First-principles data

1. In3Na5O4 (Cmmm): r2SCAN meta-GGA calculated band gap 0.0 eV
2. ordered AgCl0.5Br0.5 (Amm2): PET-MAD-S 1.6 (machine-learned potential) volume per atom 22 Å^3/atom
3. FeAgC2O6 (R-3), -3% uniaxial strain along [0001]: DFT (PBE) (remark: not the ground state) volume per atom 11 Å^3/atom
4. Cd3ZnSSe3 (R3m): revTPSS (remark: doubtful: it includes the strain energy of another functional's geometry) heat of formation -0.6 eV/atom
5. CoFeB (Cm), +1.6% uniaxial strain along [010]: PET-OMat-S (machine-learned potential) volume per atom 9 Å^3/atom
6. Zn2Mg5O7 (I4/mmm), +2.4% uniaxial strain along [001]: SevenNet-l3i5 (machine-learned potential) strain energy Es 3.019 meV per atom, stress along the uniaxial loading direction (positive for tension) 3.985 GPa
7. ordered PbZr0.5Ti0.5O3 (P4mm), -1% uniaxial strain along [110]: DFT (PBE) unit-cell parameter a 3.973 angstrom, lattice parameter c 9.118 angstrom, mass per unit volume 7.492 g/cm^3, mean NN distance 2.062 angstrom, shortest center-to-vertex distance in the Ti coordination polyhedron 1.754 angstrom, maximum distance from Ti to its first-shell neighbors 1.754 angstrom
8. Pt3GeSi (Cmcm): DFT (PBE) electronic density of states near the Fermi level (within about 0.2 eV) 0.354 states/eV per atom
9. PbSiCSn (Pmm2), -2% uniaxial strain along [010]: rev-vdW-DF2 volume per atom 22 Å^3/atom
10. ordered MnSe0.5Te0.5 (P4mm): rev-vdW-DF2 unit-cell parameter a 3.629 angstrom, lattice parameter c 6.096 angstrom, mass per unit volume 6.547 g/cm^3, mean NN distance 2.423 angstrom
11. MgSiN2 (R3m): PET-OMAD-S+D3(BJ) (machine-learned potential) (remark: without LO-TO splitting) highest optical phonon frequency at Γ 1044 cm⁻¹; vs lab value: MgSiN2 (wurtzite-derived orthorhombic, Pna21): highest zone-centre phonon 1026 cm⁻¹ (powder, Raman)
12. PbSiN2 (P3m1), -0.5% biaxial strain in the (0001) plane: r2SCAN+rVV10 volume per atom 15 Å^3/atom
13. SnAg3 (P-6m2), at 10 GPa: r2SCAN meta-GGA volume per atom 18 Å^3/atom; vs lab value: SnAg3 (Pmmn) at ambient pressure: volume 18.49 Å³/atom (diffraction)
14. NiAs-type AlAs: CHGNet 0.3.0 (machine-learned potential) total energy per atom referenced to the zinc-blende (B3) structure 210.9 meV per atom
15. CoAu2CuSn4 (P2/m), -0.75% uniaxial strain along [001]: DFT (PBEsol) electronic density of states near the Fermi level (within about 0.2 eV) 0.501 states/eV per atom, strain energy Es 0.310 meV per atom, stress along the uniaxial loading direction (positive for tension) -0.716 GPa
16. I-AuBr, +1% biaxial strain in the (110) plane: HSE06@PBE calculated band gap 2.4 eV
17. ordered Ga0.75Al0.25P0.25As0.75 (Cm): HSE06@PBE calculated band gap 1.4 eV
18. MgCdCu4Si2Se8 (Pm), +1% biaxial strain in the (001) plane: CHGNet 0.3.0 (machine-learned potential) strain energy Es 0.544 meV per atom, average in-plane stress (σxx + σyy)/2 (tensile > 0) 0.338 GPa
19. MnTe (Cmcm), -1% uniaxial strain along [010]: DFT (PBEsol) (remark: doubtful: the cell may not be fully relaxed) volume per atom 21 Å^3/atom; vs lab value: unstrained MnTe (P63/mmc): volume 26.62 Å³/atom (diffraction)
20. Fe2Co3PtNi6 (Pm): EAM (force field) volume per atom 11 Å^3/atom
21. ordered Mg0.5Zn0.5O (Pmn21), -3% uniaxial strain along [010]: revPBE+D3 min. optical phonon freq. at Γ (imag. as negative) 90.31 cm⁻¹
22. InCsOS (Pmm2): PW91 calculated band gap 0.3 eV
23. Bi2Sb2P3Cl3 (Cm): r2SCAN meta-GGA electronic density of states near the Fermi level (within about 0.2 eV) 0.264 states/eV per atom
24. wurtzite CdO: r2SCAN meta-GGA volume per atom 16 Å^3/atom; vs lab value: CdO (Fm-3m): volume 12.94 Å³/atom (diffraction)